Q: What does r²SCAN give for Fe2Zn2OTe3 in P-4m2, #115?
A: The volume per atom is 22.9 Å3/atom.

Task: estimate the HSE result for LiLa2SbO6 in P21/c.
Answer: volume per atom 12.9 Å3/atom
When it is measured, the volume is 12.81 Å³/atom (diffraction).